DFT results

* beta-GeS2 in P21/c: LDA formation energy -0.32 eV atom⁻¹ [measured: formation enthalpy = -125 kJ/mol, or -0.431 eV per atom (at 298 K, by fluorine bomb calorimetry)]